Compound; Symmetry; System; Method; Remark; Result; experiment
CrH2; Fm-3m; on the lattice of VH2; MACE-MPA-0 (machine-learned potential); -; "longitudinal speed of sound in a polycrystal 5.389 km/s; transverse speed of sound in a polycrystal 3.626 km/s; elastic Debye temperature 640.6 K"; -
zinc blende SiGe; -; -1.6% biaxial strain in the (110) plane; MS2; -; volume 20.9 Å³/atom; -
Ge3As4; P63; -; GGA-PBEsol; -; formation energy 0.19 eV/atom; -
NaAuTe; No. 194; +1% uniaxial strain along [0001]; B3LYP; -; calculated band gap 0.58 eV; -
NbTa2ReS8; No. 156; -; PBE+D3(BJ); -; volume 18.4 Å³/atom; -
Pb2TeS; R-3m; +1% uniaxial strain along [11-20]; GGA-PBE; -; volume 31.5 Å³/atom; -
ZrSnS2Se2; No. 8; -; GGA-PBE; -; calculated band gap 0.00 eV; -
Ti5Al2C3; No. 166; +3% biaxial strain in the (0001) plane; MACE-MPA-0 (machine-learned potential); -; volume 13.7 Å³/atom; -
Nb2Mo3; No. 12; +2% uniaxial strain along [100], other dimensions held; GGA-PBEsol; -; "density of states within about 0.2 eV of the Fermi level 0.556 states/eV per atom; energy relative to the unstrained cell 6.499 meV/atom; uniaxial stress, positive in tension 6.268 GPa"; -
Al2PAs; P-4m2; -; HSE06; -; calculated smallest direct gap 2.271 eV; -
GaAlPSb; No. 25; -; optB88-vdW; -; calculated smallest direct gap 0.332 eV; -
ZrTi6PtSi8; No. 6; +1.5% uniaxial strain along [001]; r²SCAN; -; "lattice constant a 5.004 Å; lattice constant b 3.663 Å; lattice constant c 13.31 Å; density 5.432 g/cm³; mean distance to the nearest neighbour 2.486 Å; shortest distance from Si to its first shell of neighbours 2.396 Å"; -
TaReS4; -; two-dimensional crystal; GGA-PBEsol; -; ionization potential 5.72 eV; -
ZrTiSi2; Pmc21; -; LAK; -; density of states within about 0.4 eV of the Fermi level 0.320 states/eV per atom; -
barium metatitanate; No. 38; +4.5% uniaxial strain along [100], other dimensions held; GGA-PBE; doubtful; hole mass (harmonic mean over directions) 1.449 m_e; -
PtCuAsS2; Cmc21; -1.2% uniaxial strain along [010]; r²SCAN; -; calculated band gap 0.00 eV; -
TiZr2O6; No. 71; -; HSE06; -; calculated smallest direct gap 3.328 eV; -
α-CsPbI3; Pm-3m; -; PBE+D3(BJ); -; volume 50.9 Å³/atom; CsPbI3 (Pnma): volume = 47.46 Å³/atom (295 K, diffraction)
Ti3Mo3Al2C4; No. 156; at 5 GPa; r²SCAN; -; volume 12.1 Å³/atom; -
zinc blende indium monoarsenide; No. 216; +2% uniaxial strain along [111]; GGA-PBEsol; -; "lattice constant a 6.110 Å; density 5.527 g/cm³; mean distance to the nearest neighbour 2.641 Å; shortest distance from As to its first shell of neighbours 2.641 Å; longest distance from As to its first shell of neighbours 2.661 Å; mean transverse strain -0.464 %"; "unstrained InAs (sphalerite, F-43m): density = 5.66 g/cm³; unstrained InAs (zincblende, F-43m): a = 6.07 Å (298 K)"
Zr10AlIn6Sn; No. 162; -; r²SCAN; -; "density 7.259 g/cm³; mean distance to the nearest neighbour 2.907 Å; lattice constant a 8.809 Å; lattice constant c 5.947 Å; mean distance from the In site to its 13 nearest neighbours 3.262 Å"; -
Ti2CN; No. 25; +2.4% biaxial strain in the (100) plane; PW91; -; "density of states within about 0.2 eV of the Fermi level 0.746 states/eV per atom; mean Fermi velocity 2.173 10⁵ m/s"; -
In4YB3N8; No. 156; -; HSE06; -; calculated smallest direct gap 1.147 eV; -
ReNiGe; No. 216; -; GGA-PBEsol; "doubtful: differences from other cells or methods may come from unequal k-meshes, smearings or other settings; without LO-TO splitting"; highest zone-center phonon 241 cm-1; -
W3TeO12; Pmm2; -; PBE0; -; calculated smallest direct gap 3.435 eV; -
InAlO3; No. 194; at 4.5 GPa; GGA-PBEsol; -; static dielectric constant 9.9; -
ScGe2SbS5; No. 156; -; GW (G0W0 from PBE); -; calculated band gap 0.99 eV; -
TaVO4; No. 65; -0.8% biaxial strain in the (001) plane; MACE-MPA-0 (machine-learned potential); -; volume 11.4 Å³/atom; -
HfTiS2Se2; -; two-dimensional crystal, +0.8% uniaxial strain along a shortest lattice vector; r²SCAN; -; calculated smallest direct gap 0.411 eV; -
MgZn3O4; No. 25; +1.5% biaxial strain in the (001) plane; rigid-ion Morse (force field); -; "energy relative to the unstrained cell 1.115 meV/atom; mean in-plane stress, positive in tension 0.961 GPa"; -
InB4N3As2; No. 8; -; PET-OMAD-S+D3(BJ) (machine-learned potential); -; volume 13.2 Å³/atom; -
Lu2CH2; No. 119; -; PET-OMAD-S (machine-learned potential); -; formation energy -0.12 eV/atom; -